Simulation summary

| Crystal | Space group | Case | Functional | Cell volume per atom [Å³/atom] | experimental value |
|---|---|---|---|---|---|
| Mg2SbI | R3m | - | SevenNet-l3i5+D3(BJ) (machine-learned potential) | 33.3 | - |
| rhombohedral ordered GaP0.5As0.5 | R3m, No. 160 | - | RPBE | 23.5 | - |
| orthorhombic TaMnB4 | Pmmm, No. 47 | - | PET-OMat-S (machine-learned potential) | 8.6 | - |
| orthorhombic ordered W0.25Mo0.75S2 | Pmm2, No. 25 | - | rev-vdW-DF2 | 17.9 | - |
| monoclinic ordered In0.75Ga0.25P0.5As0.5 | Cm, No. 8 | biaxial ε_∥ = +3%, (001) plane | DFT-PBEsol | 26.2 | - |
| AuCo4InS8 | F-43m | at 4 GPa | DFT-PBE | 16.3 | - |
| zinc-blende GaAs | F-43m, No. 216 | biaxial ε_∥ = +2%, (001) plane | DFT-PBE | 24.5 | unstrained GaAs (F-43m): volume 22.59 Å³/atom (diffraction) |
| orthorhombic TiWAl | Fmm2, No. 42 | - | PET-MAD-S 1.6 (machine-learned potential) | 15.9 | - |
| hexagonal NaGaS2 | P-6m2, No. 187 | - | PBE+D3(BJ) | 23.9 | - |
| wurtzite AlN | P63mc | +3.6% uniaxial strain along [11-20] | MEAM (force field) | 10.5 | unstrained AlN (P63mc): volume 10.43 Å³/atom (diffraction) |
| zinc-blende AlP | - | - | TPSS | 20.7 | - |
| tetragonal AuBi3 | P4/mmm, No. 123 | - | WC | 30.6 | - |
| rock-salt MgS | Fm-3m, No. 225 | - | MACE-MPA-0 (machine-learned potential) | 17.7 | volume 17.61 Å³/atom (diffraction) |
| rhombohedral BeZnSeTe | R3m, No. 160 | - | DFT-PBEsol | 22.4 | - |
| orthorhombic MoAg | Cmmm, No. 65 | - | DFT-PBE | 16.6 | - |
| rhombohedral CdGeP2 | R3m, No. 160 | biaxial ε_∥ = +1.5%, (0001) plane | DFT-PBEsol | 23.3 | unstrained CdGeP2 (I-42d): volume 22.15 Å³/atom (diffraction) |
| NiY2SnS6 | P-6m2 | - | DFT-PBE | 23.4 | - |
| orthorhombic FeCoB2 | Pmc21, No. 26 | +0.8% uniaxial strain parallel to [001] | MACE-MPA-0 (machine-learned potential) | 7.8 | - |
| WMoS2Te2 | P-6m2 | +1% uniaxial strain along [0001] | PET-OMAD-S+D3(BJ) (machine-learned potential) | 19.5 | - |
| orthorhombic HfZr2NbO8 | Pmm2, No. 25 | - | MACE-MPA-0 (machine-learned potential) | 11.4 | - |
| monoclinic InSe | C2/m, No. 12 | biaxial ε_∥ = +2.4%, (001) plane | r2SCAN+rVV10 | 26.6 | - |
| MnCoSn2O6 | R3 | -1.2% biaxial strain in the (0001) plane | MACE-MPA-0 (machine-learned potential) | 12.1 | - |
| tetragonal ordered Zn2Ge0.5Si0.5O4 | I-4, No. 82 | - | DFT-PBEsol | 11.7 | - |
| triclinic ordered Zr0.25Hf0.25Ti0.5O2 | P-1, No. 2 | biaxial ε_∥ = -2%, (001) plane | CHGNet 0.3.0 (machine-learned potential) | 11.6 | - |
| β-SiBr4 | - | biaxial ε_∥ = +0.5%, (100) plane | rev-vdW-DF2 | 32.9 | unstrained SiBr4 (P21/c): volume 33.91 Å³/atom (147 K, diffraction) |
| demicheleite-(I) (BiSI) | Pnma | -1.5% uniaxial strain along [100] | PET-OMAD-S+D3(BJ) (machine-learned potential) | 27.0 | unstrained BiSI (Pnma): volume 29.62 Å³/atom (diffraction) |
| trigonal ordered CdS0.75Te0.25 | P3m1, No. 156 | - | DFT-PBEsol | 27.0 | - |
| ilmenite-type MnGeO3 | R-3, No. 148 | -3.6% uniaxial strain parallel to [0001] | rigid-ion Morse (force field) | 10.3 | unstrained MnGeO3 (Pbca): volume 12.07 Å³/atom (diffraction) |
| monoclinic Hf2Ta3C5 | C2/m, No. 12 | -1% uniaxial strain parallel to [010] | PET-MAD-S 1.6 (machine-learned potential) | 11.5 | - |
| hexagonal KCoNiIn9 | P-6m2, No. 187 | biaxial ε_∥ = +2.4%, (10-10) plane | DFT-PBE | 25.4 | - |
| monoclinic ordered Hf0.25Ti0.75O2 | Cm, No. 8 | - | DFT-PBEsol | 12.0 | - |
| rhombohedral LuScO3 | R3m, No. 160 | +1.5% uniaxial strain parallel to [0001] | DFT-PBEsol | 12.9 | - |